Crystal & Symmetry & Case & Functional & Remark & Result & experiment \\
\hline
Fe2Ni9Si & P4/mmm, #123 & - & MACE-MPA-0 (machine-learned potential) & - & wavenumber of the lowest-lying optical phonon at the Brillouin zone centre (negative if imaginary) 108.4 1/cm & - \\
pyrite-type GeN2 & - & uniaxial [111] strain of -2% & HSE06 hybrid DFT & - & unit cell dimension a 4.635 Å; density 6.718 g/cm3; average nearest-neighbor distance ⟨dNN⟩ 1.621 Å; distance from germanium to the closest atom in its first coordination shell 1.984 Å; longest Ge bond length in the first coordination shell 1.998 Å; mean transverse normal strain 0.284 % & unstrained GeN2 (Pa-3): a = 4.67 Å \\
LaTaN2O & Fmmm, #69 & biaxial ε∥ = -0.75%, (001) plane & HSE06 hybrid DFT & - & longest Ta bond length in the first coordination shell 2.070 Å; strain component in the direction normal to (001) 0.436 % & - \\
Zr4PtCu & I422 & - & LDA (VWN) & - & computed E_gap 0.00 eV & - \\
C22H17N & C2, #5 & at p = 1 GPa & HSE06+D3 & - & unit cell dimension a 10.82 Å; unit-cell parameter b 11.43 Å; unit-cell parameter c 5.785 Å; density 1.373 g/cm3; average nearest-neighbor distance ⟨dNN⟩ 1.126 Å; distance from hydrogen to the closest atom in its first coordination shell 1.078 Å & - \\
Au5Zn3 & P4/mmm, #123 & - & optPBE-vdW & - & density of states within about 0.2 eV of the Fermi energy 0.250 states/eV per atom & - \\
NaAgZnSnS4 & I-4 & - & DD-r2SCANH & - & computed E_gap 2.42 eV & - \\
Ga2AlPTe3 & Cm, #8 & in the Ga2AlPSe3 lattice & TM & - & computed E_gap 0.00 eV & - \\
LaNa3Te3 & R-3, #148 & - & r2SCAN meta-GGA & - & computed E_gap 2.58 eV & - \\
double perovskite LiLa2NbO6 & - & - & DFT (PBEsol) & without LO-TO splitting & maximum zone-center phonon frequency (no LO-TO splitting) 706 1/cm & - \\
Mg3Zn3S4Se2 & P3m1 & +2% uniaxial strain along [1-100], other dimensions held & HSE06 hybrid DFT & - & electron effective mass 0.21 m₀ & - \\
PdPtGe & P6_3mc, #186 & biaxial ε∥ = +2.4%, (0001) plane & DFT-LDA & - & density of states within about 0.2 eV of the Fermi energy 0.381 states/eV per atom; strain energy per atom 7.758 meV atom⁻¹; average in-plane stress (tensile positive) 3.476 GPa & - \\